Calculated properties

PBEsol predicts that indium(III) phosphide (remark: doubtful: it includes the strain energy of another functional's geometry) has a formation enthalpy of -0.21 eV per atom. As measured, it has a formation enthalpy of -70.2 kJ/mol, or -0.364 eV per atom (give or take 0.023, from red phosphorus, at 298 K, by solution calorimetry in liquid tin).

PBE gives orthorhombic ordered Sn0.5Ge0.125Si0.375 (space group Pmm2) a unit-cell parameter a of 4.272 Å, a lattice parameter b of 4.327 Å and a cell length c of 12.24 Å.

PBE+D3(BJ) gives a Sn-on-Ga substitution (Sn_Ga) (site 2 of 4) in trigonal ordered GaSe0.75S0.25 (space group P3m1) (1/16 substitution) (remark: doubtful) a net magnetic moment of the simulation cell (spin only) of 0.221 μB and a maximum site-projected spin moment of 0.015 μB.

PBEsol gives an In-on-Ag substitution (In_Ag) in hexagonal AgCuAl2 (space group P-6m2) (In doping level: 25%) a density of states within about 0.4 eV of the Fermi energy of 0.358 states/eV per atom.

LDA predicts that LaGe2NbO8 (space group I-4m2) has a mass per unit volume of 5.667 g/cm³, an average distance from each atom to its closest neighbor of 1.828 Å, a unit-cell parameter a of 6.919 Å, a cell length c of 6.183 Å and an average distance from Ge to its 4 nearest neighbors of 1.753 Å.

PBEsol gives tetragonal cadmium metal (001) (space group I4/mmm) (t_film = 13.1 Å) a work function Φ of 3.88 eV. In the lab, Cd (phase not stated) shows a work function of 4.08 eV (average of widely scattered measurements).

r2SCAN+rVV10 predicts that a neutral Mo vacancy defect (Vac_Mo) in trigonal WMoS2Se2 (space group P3m1) (calculated in a cell of 24 atoms) (remark: doubtful: the moment doesn't fit the electron count, so bands are partly filled on this k-mesh) has a calculated energy separation between the highest filled and lowest empty states of 0.000 eV.

PBE gives monoclinic MgBe3O4 (space group Cm) a mean electronic dielectric constant ε∞ of 3.094 and a mean long-wavelength refractive index of 1.759.